Computed values

Formula  Space group  Case  experimental value  Method  Remark  Result
InGa3Al2P6  R3  +0.5% uniaxial strain along [1-100]  -  PET-MAD-S 1.6+D3(BJ) (machine-learned potential)  -  V/N 21.0 Å^3/atom
Bi₂PbZrO₆  Pmm2  -  -  PBE0  -  computed energy band gap 2.57 eV
NbAg  Pmma  -  -  r²SCAN  -  N(E) within ~0.2 eV of EF 0.594 states/eV per atom; Fermi-surface average of vF 4.656 10⁵ m/s
YAs  Fm3̄m  on the lattice of YSb  -  PBE+SOC  -  computed energy band gap 0.00 eV
Mg₃MnZn₂O₆  P3m1  P3m1 order with 12% unlike pairs  -  PBE  -  magnetic moment per atom 0.41 μ_B/atom
Sr₂TiCoO₆  P4/mmm  -  -  PBEsol  -  formation enthalpy -2.55 eV/atom
Pt₂AgCu₃  Pm  -  -  r2SCAN+rVV10  -  computed energy band gap 0.00 eV
TaNbO₅  Pmn2₁  -  -  SCAN  -  formation enthalpy -3.02 eV/atom
GeBi₂Te₄  R3̄m  -  volume = 29.61 Å³/atom (diffraction)  PET-MAD-S 1.6 (machine-learned potential)  -  V/N 31.6 Å^3/atom
KHAs₂O₆  P2₁/c  +3.6% biaxial strain in the (100) plane  -  PBE  -  strain energy 7.351 meV per atom; average in-plane stress (tensile positive) 2.017 GPa
BaSnO₂  P4mm  -  -  rev-vdW-DF2  -  ρ_calc 6.470 g/cm3; mean nearest-neighbour distance 2.354 angstrom; a 4.318 angstrom; unit-cell parameter c 3.965 angstrom; average nearest-neighbor distance at the 4-coordinate Ba site 2.690 angstrom
Zr₂TiSnS₈  C2/m  +1.6% biaxial strain in the (100) plane  -  LDA  -  V/N 21.4 Å^3/atom
ordered Zr₀.₈Hf₀.₂O₂  R3̄m  +1% biaxial strain in the (0001) plane  -  PBEsol  -  average electron effective mass 0.83 mₑ
ordered Ga₀.₅Al₀.₅P  P3m1  -1.6% uniaxial strain along [0001]  -  r²SCAN  doubtful  average electron effective mass 0.33 mₑ
Pt₃SSe₃Te₂  P3m1  -  -  PBE  doubtful: it includes the strain energy of another functional's geometry  formation enthalpy -0.29 eV/atom
bcc Fe  Im3̄m  -  C12 = 146.5 GPa (bcc, extrapolated to 0 K), C44 = 117.8 GPa (single crystal, 300 K), ordered moment = 2.2 μB (for Fe, by neutron scattering)  LDA  -  elastic constant C12 187.6 GPa; elastic constant C44 147.2 GPa; highest spin moment of any atom 2.057 Bohr magnetons
ordered Sc₀.₄In₀.₂Al₀.₄N  C2/m  +1% biaxial strain in the (010) plane  -  PBE  -  average electron effective mass 0.55 mₑ
ordered MoSe₀.₅Te₁.₅  P6̄m2  +1% biaxial strain in the (0001) plane  -  rev-vdW-DF2  -  strain energy 2.207 meV per atom; average in-plane stress (tensile positive) 1.559 GPa
CoPt₂Ni  R3m  -  -  AM05  -  magnetic moment per atom 0.78 μ_B/atom
TiN  Fm3̄m  on the lattice of ZrN  unstrained TiN (rock-salt, Fm-3m): bulk modulus = 318 GPa  PBEsol  -  bulk modulus K 83 GPa
PtNiCo₃  P3m1  -  -  SevenNet-0 (machine-learned potential)  -  elastic constant C44 42.56 GPa; Poisson's ratio (Voigt–Reuss–Hill average) 0.423; speed of sound (longitudinal, polycrystalline) 4.463 km/s; polycrystalline transverse sound velocity 1.631 km/s; elastic Debye temperature θD 234.6 K
AgCuAl₂  R3m  +2% biaxial strain in the (11-20) plane  -  PBE  -  a 2.917 angstrom; unit-cell parameter c 26.46 angstrom; ρ_calc 5.870 g/cm3; mean nearest-neighbour distance 2.684 angstrom; minimum first-shell distance around Cu 2.567 angstrom; largest Cu–ligand distance in the first coordination shell 2.917 angstrom
Al3As2Sb  P3m1  -  -  PBE  -  harmonic mean of the directional hole effective masses 0.214 mₑ; G_Hill 35.77 GPa; VRH Young's modulus 89.24 GPa; elastic constant C11 111.9 GPa; elastic constant C12 34.52 GPa
spinel ZnGa₂O₄  Fd3̄m  -  -  HSE06@PBE  -  computed lowest direct band-gap energy E_dir 4.103 eV
LiAu₂  Cmmm  -  -  PBEsol  -  formation enthalpy -0.30 eV/atom
Ti5C2N3  R-3m  +2% biaxial strain in the (0001) plane  -  PBEsol  -  V/N 9.8 Å^3/atom
Tl2CdSnTe4  I-42m  -0.75% uniaxial strain along [110]  -  PBE  -  average strain perpendicular to the loading direction 0.176 %
Cd2SeS  Pmn21  +1.5% biaxial strain in the (001) plane  -  PBE  -  computed lowest direct band-gap energy E_dir 0.669 eV
Ti₂PdCu  Pmm2  -  -  PBE  -  N(E) within ~0.2 eV of EF 1.075 states/eV per atom; Fermi-surface average of vF 2.482 10⁵ m/s
MnSnSe3  R3  -  -  PBEsol  -  magnetic moment per atom 0.69 μ_B/atom
monoclinic ZrO₂  P2₁/c  +0.75% biaxial strain in the (001) plane  -  PBE  -  largest Zr–ligand distance in the first coordination shell 2.311 angstrom; ε⊥ (normal to the (001) plane) -0.693 %
zinc-blende HfC  -  -  -  rev-vdW-DF2  -  computed energy band gap 0.26 eV